Simulation summary

tetragonal SnZnP2 (space group P-4m2), ε_biax = -0.8% in the (001) plane / CAM-B3LYP / calculated band gap: 3.93 eV [observed: unstrained SnZnP2 (I-42d): band gap = 1.66 eV (298 K, direct)]
Mn2CoGa (space group P4mm) / HSE06 (remark: doubtful: it relaxed to a cell whose proportions differ from the given one's by over 8%) / net moment: 2.52 μB per atom [observed: Mn2CoGa (F-43m): saturation moment per atom = 0.505 μB (polycrystal, SQUID magnetometry at 5 K in 5 T)]
monoclinic Al4AgMg (space group C2/m), +2.4% biaxial strain in (001), no Poisson relaxation / vdW-DF / density of states within about 0.2 eV of the Fermi level: 0.400 states/eV per atom / energy relative to the unstrained cell: 8.503 meV/atom / mean in-plane stress, positive in tension: 2.618 GPa
triclinic AlInBeTeSe3 (space group P1) / PBEsol / energy of formation: -0.60 eV per atom
YSc2S3 (space group P-3m1) / MS1 / volume: 19.0 Å³ per atom
rhombohedral AuSr2P (space group R3m) / PET-MAD-S 1.6 (machine-learned potential) (remark: without LO-TO splitting) / top optical phonon: 220 cm⁻¹
rhombohedral Al4CdP4S (space group R3m) / LDA / hole mass (harmonic mean over directions): 0.394 m_e
monoclinic Ga3Al3InP4Sb3 (space group Cm), ε_biax = -1.5% in the (001) plane / PBEsol / energy relative to the unstrained cell: 4.133 meV/atom / mean in-plane stress, positive in tension: -1.846 GPa
tetragonal Nb2TaSi2 (space group P4/mbm) / HSE06 / calculated band gap: 0.00 eV
cubic Al2Pd (space group Fm-3m) / HSE06 / volume: 17.1 Å³ per atom
HfCuAl (space group P4/nmm) / r²SCAN / resistivity at 300 K: 27.8 μΩ cm
monoclinic ordered Hg0.5Zn0.5Se (space group Cm) / Stillinger-Weber (force field) (remark: without LO-TO splitting) / top optical phonon: 318 cm⁻¹